| crystal | space group | case | functional | remark | result | experiment |
|---|---|---|---|---|---|---|
| ZrTiO4 | P-4m2 | - | MACE-MPA-0 (machine-learned potential) | - | cell volume per atom 11 Å³/atom | - |
| Ba3Mg2Hf3As10 | Amm2 | - | PET-OMat-S (machine-learned potential) | - | heat of formation -0.6 eV per atom | - |
| FePt2Ni | P4/mmm | - | PBE | doubtful | average Fermi velocity 3.219 10⁵ m/s | - |
| Ga2AlN2P | P3m1 | - | PBE | - | lattice parameter along the a axis 3.399 Å; unit cell dimension c 16.90 Å; crystal density 4.427 g/cc; avg. NN distance rNN 2.023 Å; shortest center-to-vertex distance in the Al coordination polyhedron 1.905 Å; longest Al bond length in the first coordination shell 2.021 Å | - |
| GeInSb3Te7 | P3m1 | - | PBEsol | doubtful: it includes the strain energy of another functional's geometry | heat of formation -0.2 eV per atom | - |
| Ga6NAs5 | P3m1 | - | GFN1-xTB (tight binding) | - | cell volume per atom 22 Å³/atom | - |
| GaSe | - | two-dimensional structure | HSE06 | - | CBM depth below vacuum 3.3 eV | - |
| SbVN2Cl2 | - | two-dimensional structure, -1.6% biaxial strain in its plane | PBE | doubtful | vacuum work function 5.6 eV | - |
| Ru3AgS3 | P6_3/m | on the lattice of Mo3AgS3 | LDA | - | avg. NN distance rNN 2.407 Å; mean distance d_avg of the 11 nearest atoms from the Ru site 2.598 Å | - |
| InN | P6_3/mmc | - | GFN1-xTB (tight binding) | - | bulk elastic modulus 108 GPa | InN (P63mc): bulk modulus = 126 GPa (powder) |
| SnGeSeTe | - | sheet, +3% uniaxial strain along a shortest lattice vector, other dimensions held | rev-vdW-DF2 | doubtful | CBM depth below vacuum 4.3 eV | - |
| CoNiC2 | P4/mmm | - | PBE | doubtful: it includes the strain energy of another functional's geometry | heat of formation 1.3 eV per atom | - |
| FeSi-type OsSi | - | - | PBE | without LO-TO splitting | ω_max(Γ) 469 cm⁻¹ | - |
| CrGeTe3 | - | sheet | RPBE | - | calculated bandgap 0.3 eV | - |
| high tridymite (SiO2) | - | - | GLLB-SC | - | electron effective mass m* 0.62 m0 | SiO2 (amorphous): electron mass = 0.5 m_e (film, tunnelling effective mass, thermally grown thin oxide, Fowler-Nordheim tunnelling) |
| Mg2ZnGe | Cmcm | - | SevenNet-0 (machine-learned potential) | doubtful: it relaxed to a cell whose proportions differ from the given one's by over 8% | heat of formation -0.1 eV per atom | - |
| FeF2 | P4_2/mnm | - | PBE | doubtful: the run may have ended in a false, metastable or unconverged electronic or spin state | maximum atom-resolved spin moment 3.434 μ_B | ordered moment = 4 μB (for Fe, 23 K) |
| TaAs | Fm-3m | - | PBE | - | heat of formation 0.0 eV per atom | - |
| Ni2InSb | Pmn2_1 | - | PBEsol | - | cell volume per atom 16 Å³/atom | - |
| Na3BN2 | P21/c | +0.8% biaxial strain in the (100) plane | revTPSS | - | electron effective mass m* 0.44 m0 | - |
| Sn2GeSiO8 | C2 | -1.5% uniaxial strain along [100] | PBEsol | - | calculated Eg^dir 2.611 eV | - |
| RuFe2Pt | P4/mmm | - | PBE | not the ground state | average DOS within approximately ±0.2 eV of the Fermi level 1.630 states/eV per atom; spin polarization near the Fermi level -22.02 %; maximum atom-resolved spin moment 2.921 μ_B | - |
| Ca3NSb | Pm-3m | - | MACE-MPA-0 (machine-learned potential) | - | bulk elastic modulus 59 GPa | - |
| Al4B4Sb5As3 | P3m1 | - | PET-OMat-S (machine-learned potential) | - | cell volume per atom 22 Å³/atom | - |